First-principles data

PBEsol run on ZnMn2Y [R3m, no. 160] finished: density ρ = 6.624 g/cc, mean distance to the closest neighbouring atom = 2.488 angstrom, lattice constant a = 3.909 angstrom, length of lattice vector c = 15.02 angstrom, average distance from the Mn site to its 6 nearest neighbors = 2.365 angstrom
PBEsol run on InY3O [Pm-3m, no. 221] finished: density ρ = 6.279 g/cc, mean distance to the closest neighbouring atom = 2.555 angstrom, lattice constant a = 4.720 angstrom, average distance from the Y site to its 2 nearest neighbors = 2.360 angstrom
HSE06 run on ZnAuCsTe2 [Cmme, no. 67] finished: density ρ = 6.008 g/cc, mean distance to the closest neighbouring atom = 2.903 angstrom, lattice constant a = 6.788 angstrom, cell length b = 14.71 angstrom, length of lattice vector c = 7.201 angstrom, average distance from the Zn site to its 4 nearest neighbors = 2.701 angstrom
r²SCAN run on Ga3AuPt2Mg3 [P-62m, no. 189] finished: density ρ = 9.262 g/cc, mean distance to the closest neighbouring atom = 2.640 angstrom, average distance from the Au site to its 9 nearest neighbors = 2.708 angstrom
r²SCAN run on Al2AuPt [Fm-3m, no. 225] finished: density ρ = 12.24 g/cc, mean distance to the closest neighbouring atom = 2.698 angstrom, lattice constant a = 6.231 angstrom, average distance from the Au site to its 8 nearest neighbors = 2.698 angstrom
r²SCAN run on Zn3PdN [Pm-3m, no. 221] finished: density ρ = 7.941 g/cc, mean distance to the closest neighbouring atom = 2.190 angstrom, lattice constant a = 4.045 angstrom, average distance from the Zn site to its 2 nearest neighbors = 2.023 angstrom
r²SCAN run on K6OTe2 [Fm-3m, no. 225] finished: density ρ = 2.760 g/cc, mean distance to the closest neighbouring atom = 2.778 angstrom, lattice constant a = 10.68 angstrom, mean first-shell distance at the K site = 2.492 angstrom
r²SCAN run on Cd2Sc2C [R-3m, no. 166] finished: density ρ = 5.714 g/cc, mean distance to the closest neighbouring atom = 2.602 angstrom, lattice constant a = 3.299 angstrom, length of lattice vector c = 30.23 angstrom, average distance from the Cd site to its 13 nearest neighbors = 3.273 angstrom
PBEsol run on Ag2CdGeSe2Te2 [Fmm2] finished: density ρ = 5.955 g/cc, mean distance to the closest neighbouring atom = 2.546 angstrom, lattice constant a = 8.520 angstrom, cell length b = 8.752 angstrom, length of lattice vector c = 12.18 angstrom, average distance from the Ge site to its 4 nearest neighbors = 2.513 angstrom
r²SCAN run on Hg5CdS2Se4 [P1, no. 1] finished: density ρ = 7.335 g/cc, mean distance to the closest neighbouring atom = 2.599 angstrom, lattice constant a = 7.450 angstrom, cell length b = 7.454 angstrom, length of lattice vector c = 7.461 angstrom, mean interatomic distance between cadmium and its 4 nearest neighbouring atoms = 2.608 angstrom
PBEsol run on InEr3N [Pm-3m, no. 221] finished: density ρ = 9.723 g/cc, mean distance to the closest neighbouring atom = 2.576 angstrom, lattice constant a = 4.758 angstrom, average distance from the Er site to its 2 nearest neighbors = 2.379 angstrom [measured: a = 4.736 Å (experimental value quoted from earlier work)]
PBEsol run on SrTiN2 [P4/nmm] finished: density ρ = 4.778 g/cc, mean distance to the closest neighbouring atom = 2.066 angstrom, lattice constant a = 3.855 angstrom, length of lattice vector c = 7.646 angstrom, mean first-shell distance at the Sr site = 2.579 angstrom [measured: a = 3.882, c = 7.701 Å (powder, diffraction)]
r²SCAN run on Pb2CaAsBr2Cl [P4/mmm] finished: density ρ = 5.416 g/cc, mean distance to the closest neighbouring atom = 3.006 angstrom, lattice constant a = 6.012 angstrom, length of lattice vector c = 6.147 angstrom, average distance from the As site to its 6 nearest neighbors = 3.029 angstrom
r²SCAN run on AgCuCo4Ti6 [I4/mmm, no. 139] finished: density ρ = 6.785 g/cc, mean distance to the closest neighbouring atom = 2.611 angstrom, lattice constant a = 4.172 angstrom, length of lattice vector c = 19.53 angstrom, mean interatomic distance between copper and its 14 nearest neighbouring atoms = 2.923 angstrom, mean interatomic distance between silver and its 14 nearest neighbouring atoms = 2.923 angstrom
HSE06 run on CdPb3S4 [C2/m, no. 12] finished: density ρ = 7.153 g/cc, mean distance to the closest neighbouring atom = 2.811 angstrom, lattice constant a = 13.68 angstrom, cell length b = 4.133 angstrom, length of lattice vector c = 7.200 angstrom, β (conventional cell) = 100.4 deg
PBEsol run on MnFe5P [P4/mmm] (remark: doubtful) finished: density ρ = 7.908 g/cc, mean distance to the closest neighbouring atom = 2.294 angstrom, lattice constant a = 3.551 angstrom, length of lattice vector c = 6.081 angstrom, mean first-shell distance at the Fe site = 2.375 angstrom
r²SCAN run on AuGaI4 [I-4] finished: density ρ = 5.395 g/cc, mean distance to the closest neighbouring atom = 2.614 angstrom, lattice constant a = 6.377 angstrom, length of lattice vector c = 11.72 angstrom
r²SCAN run on NaInS [Cmcm] finished: density ρ = 3.751 g/cc, mean distance to the closest neighbouring atom = 2.654 angstrom, lattice constant a = 3.909 angstrom, cell length b = 14.16 angstrom, length of lattice vector c = 5.435 angstrom, average distance from the Na site to its 4 nearest neighbors = 2.802 angstrom
r²SCAN run on ZrSc2N3 [P-3m1, no. 164] finished: density ρ = 5.327 g/cc, mean distance to the closest neighbouring atom = 2.256 angstrom, lattice constant a = 3.200 angstrom, length of lattice vector c = 7.844 angstrom, average distance from the Zr site to its 6 nearest neighbors = 2.267 angstrom
r²SCAN run on CuLiAuPSe4 [I-4, no. 82] finished: density ρ = 5.733 g/cc, mean distance to the closest neighbouring atom = 2.350 angstrom, lattice constant a = 5.766 angstrom, length of lattice vector c = 10.70 angstrom, mean interatomic distance between copper and its 4 nearest neighbouring atoms = 2.392 angstrom, mean interatomic distance between lithium and its 4 nearest neighbouring atoms = 2.508 angstrom
HSE06 run on CaSrCs2Cl6 [Fm-3m, no. 225] finished: density ρ = 2.918 g/cc, mean distance to the closest neighbouring atom = 2.975 angstrom, lattice constant a = 11.13 angstrom, average distance from the Ca site to its 6 nearest neighbors = 2.719 angstrom
r²SCAN run on Nb5V [Cmmm] finished: density ρ = 8.253 g/cc, mean distance to the closest neighbouring atom = 2.764 angstrom, lattice constant a = 4.632 angstrom, cell length b = 13.74 angstrom, length of lattice vector c = 3.260 angstrom, average distance from the V site to its 8 nearest neighbors = 2.789 angstrom
r²SCAN run on GaInB2N4 [R3m, no. 160] finished: density ρ = 5.737 g/cc, mean distance to the closest neighbouring atom = 1.689 angstrom, lattice constant a = 2.966 angstrom, length of lattice vector c = 29.89 angstrom, average distance from the B site to its 4 nearest neighbors = 1.717 angstrom
HSE06 run on SnNiLuLi [F-43m, no. 216], under biaxial strain of +1% in the (001) plane finished: density ρ = 8.827 g/cc, mean distance to the closest neighbouring atom = 2.800 angstrom, minimum first-shell distance around Sn = 2.800 angstrom, maximum first-shell Sn–neighbour separation r_max = 2.800 angstrom, strain along the (001) plane normal = -0.666 %